Simulation summary

CdSn3Cu2O6 (P4mm), (001) biaxial strain, ε = -2.25% by PBE+D3(BJ) -> net moment 0.01 μB/atom
CdPbSSe (R3m), +2% biaxial strain in the (10-10) plane by PBEsol -> calculated smallest direct gap 0.884 eV
Mg2Zn3O5 (Cm) by r2SCAN -> volume 11.8 Å³/atom
FePtPdNi (Pmmm), (100) biaxial strain, ε = -1.2% by PBEsol -> lattice constant a 3.672 Å, lattice constant b 3.743 Å, lattice constant c 3.763 Å, density 13.36 g/cm³, mean distance to the nearest neighbour 2.622 Å, shortest distance from Pd to its first shell of neighbours 2.622 Å
ordered Sn0.75Ge0.75Si1.5N4 (P1) by LDA -> calculated band gap 2.61 eV
ordered Sn0.4Ge0.6 (Cm) by GFN1-xTB (tight binding) -> bulk modulus 67 GPa
Ag5Hg (P3m1) by PBE -> density of states within about 0.4 eV of the Fermi level 0.272 states/eV per atom
Au2In3Bi (R3m) by PBE (remark: doubtful: it includes the strain energy of another functional's geometry) -> energy of formation -0.17 eV/atom
NbW2Si6 (C222) by PBE -> density of states within about 0.2 eV of the Fermi level 0.239 states/eV per atom
La2GeI2 (R-3m) by r²SCAN+D3(BJ) -> elastic constant C33 29.23 GPa, elastic constant C44 9.36 GPa, Poisson's ratio (Hill average) 0.250
Li2IrGa (F-43m) by optB86b-vdW -> volume 13.3 Å³/atom; vs lab value: Li2IrGa (Fm-3m): volume = 13.77 Å³/atom (diffraction)
In2Ga3AlN6 (P3m1) by PBE+D3 -> mean electron mass 0.10 m_e
TaPtSe4 (P2/m), at 2 GPa by PBE+D3(BJ) -> lattice constant a 5.578 Å, lattice constant b 3.602 Å, lattice constant c 6.210 Å, density 9.210 g/cm³, mean distance to the nearest neighbour 2.549 Å, shortest distance from Ta to its first shell of neighbours 2.554 Å
SnGeSiN4 (Cm), -0.5% biaxial strain in the (001) plane by PET-OMat-S+D3(BJ) (machine-learned potential) -> volume 10.4 Å³/atom
HfTa2C3 (C2/m), -1.5% uniaxial strain along [010] by PET-OMat-S (machine-learned potential) -> energy relative to the unstrained cell 3.614 meV/atom, uniaxial stress, positive in tension -6.737 GPa
MgCdSnGeO6 (R3) by PW91 -> calculated band gap 1.71 eV
LuYO3 (P3m1), -1% [11-20] uniaxial strain by PBE -> calculated smallest direct gap 4.356 eV
Mn3Fe3GaGe (P4mm) by WC (remark: doubtful: it includes the strain energy of another functional's geometry) -> energy of formation -0.08 eV/atom
Nb4MoN5 (R-3m) by r2SCAN (remark: doubtful) -> density of states within about 0.2 eV of the Fermi level 0.493 states/eV per atom
ordered AuCl0.5Br0.5 (P3m1) by PBEsol (remark: doubtful) -> mean distance to the nearest neighbour 2.406 Å
SiO2 (P6_422), (0001) biaxial strain, ε = -1.6% by Vashishta (force field) -> energy relative to the unstrained cell 1.795 meV/atom, mean in-plane stress, positive in tension -1.354 GPa
MgPb4SSe4 (I4mm), (110) biaxial strain, ε = +0.8% by MACE-MPA-0 (machine-learned potential) -> volume 28.6 Å³/atom
ordered Sn0.2Si0.8C (I-4) by LDA -> calculated band gap 1.61 eV
Mg4NSbI2 (I-4m2) by SevenNet-0 (machine-learned potential) (remark: without LO-TO splitting) -> top optical phonon 699 cm-1